First-principles data

GGA-PBEsol predicts that RhPdIn2 (space group P4/mmm) (P4/mmm-ordered, unlike-pair fraction 67%) (remark: doubtful) has a density of states within about 0.4 eV of the Fermi level of 0.466 states/eV per atom and an energy relative to the Fm-3m order of -12.59 meV/atom.

Experiment gives unstrained VAu4 (I4/m) an ordered moment of 1 μB (for V, pulsed-field magnetization). GGA-PBEsol gives VAu4 (space group C2/m) (-2.4% biaxial strain in the (001) plane) a density of states within about 0.4 eV of the Fermi level of 0.753 states/eV per atom, a largest spin moment on one atom of 1.960 μB, an energy relative to the unstrained cell of 11.27 meV/atom and a mean in-plane stress, positive in tension of -4.497 GPa.

GGA-PBEsol predicts that In4Hf2WO12 (space group P1) has a density of states within about 0.4 eV of the Fermi level of 0.278 states/eV per atom.

BEEF-vdW gives Y6Cu6InGe2 (space group C2/m) (under 15 GPa) a density of states within about 0.4 eV of the Fermi level of 0.621 states/eV per atom.

GGA-PBEsol gives Ni9AlSn2 (space group I4/mmm) (I4/mmm-ordered, unlike-pair fraction 67%) a density of states within about 0.4 eV of the Fermi level of 0.978 states/eV per atom, a spin polarisation near the Fermi level of -5.98 %, a largest spin moment on one atom of 0.069 μB and an energy relative to the P4/mmm order of 9.077 meV/atom.

rev-vdW-DF2 predicts that Zr4NiPd3Bi4 (space group Fmm2) has a density of states within about 0.4 eV of the Fermi level of 0.765 states/eV per atom.

AM05 predicts that MnCo2Pt9 (space group P4/mmm) has a density of states within about 0.4 eV of the Fermi level of 1.222 states/eV per atom, a spin polarisation near the Fermi level of -32.84 % and a largest spin moment on one atom of 3.690 μB.

rMS-RPBEl predicts that Ge5Si5C4 (space group R3m) (at 8 GPa) has a density of states within about 0.4 eV of the Fermi level of 0.181 states/eV per atom.

r2SCAN+SOC predicts that Ba2SrY3Ag3Al3 (space group Imm2) (on the lattice of Ba2SrY3Ag3In3) has a density of states within about 0.4 eV of the Fermi level of 0.686 states/eV per atom.

r²SCAN predicts that Ti8C2N3 (space group C2/m) (at 6 GPa) has a density of states within about 0.4 eV of the Fermi level of 0.491 states/eV per atom.

DFT-LDA predicts that Co3RuNi4Si4 (space group P-1) (+2% equibiaxial strain in (100), other strain components zero) has a density of states within about 0.4 eV of the Fermi level of 0.834 states/eV per atom.

HSE predicts that Pd8SbP2 (space group C2/m) (-0.75% (100) biaxial strain) has a density of states within about 0.4 eV of the Fermi level of 0.283 states/eV per atom.

r²SCAN gives TaV5Nb (space group P-1) (under 10 GPa) a density of states within about 0.4 eV of the Fermi level of 1.378 states/eV per atom.

OFR2 predicts that InYS2 (space group Cmme) has a density of states within about 0.4 eV of the Fermi level of 0.160 states/eV per atom.

r²SCAN predicts that Hf3TiP4 (space group P-6m2) (P-6m2 order with 50% unlike pairs) has a density of states within about 0.4 eV of the Fermi level of 0.308 states/eV per atom and an energy relative to the P3m1 order of -0.114 meV/atom.

r2SCAN+rVV10 predicts that C12H36Br2P4Tc (space group I-42m) (under 3 GPa) has a density of states within about 0.4 eV of the Fermi level of 0.051 states/eV per atom, a spin polarisation near the Fermi level of -98.93 % and a largest spin moment on one atom of 0.805 μB.